First-principles data

## Si in Pm-3m
PBE results
mean atomic volume: 16.3 Å3/atom
measured: Si (Fd-3m): volume 20.02 Å³/atom (300 K, diffraction)

## BaCaZr2O6 in P4/mmm, at 10 GPa
PET-MAD-S 1.6 (machine-learned potential) results
mean atomic volume: 13.6 Å3/atom

## Pt3Pd in Cmmm, -1% uniaxial strain along [100]
CHGNet 0.3.0 (machine-learned potential) results
mean atomic volume: 15.6 Å3/atom

## MgCdS2 in P3m1
PBEsol results
mean atomic volume: 23.7 Å3/atom

## In4As3Sb in Cm
SevenNet-l3i5+D3(BJ) (machine-learned potential) results
mean atomic volume: 29.9 Å3/atom

## In2AlN3 in P-3m1
PBEsol results
mean atomic volume: 11.1 Å3/atom

## BaPbTi2O6 in Pmm2
r2SCAN results
mean atomic volume: 12.9 Å3/atom

## Tl3SbCl6 in Fm-3m, at 6 GPa
AM05 results
mean atomic volume: 29.0 Å3/atom

## AlTaO4 in C2/m, -3% biaxial strain in the (001) plane
SevenNet-0 (machine-learned potential) results
mean atomic volume: 11.6 Å3/atom
measured: unstrained AlTaO4 (C2/m): volume 11.73 Å³/atom (diffraction)

## 2H-CuAlO2 in P6_3/mmc, -3.6% biaxial strain in the (0001) plane
PBE results
mean atomic volume: 9.6 Å3/atom
measured: unstrained CuAlO2 (P63/mmc): volume 9.99 Å³/atom (diffraction)

## K2TlScBr6 in Fm-3m, at 8 GPa
PBEsol results
mean atomic volume: 29.3 Å3/atom

## Nb3MoCo8 in P-4m2, at 3 GPa
r2SCAN results
remark: doubtful
mean atomic volume: 12.7 Å3/atom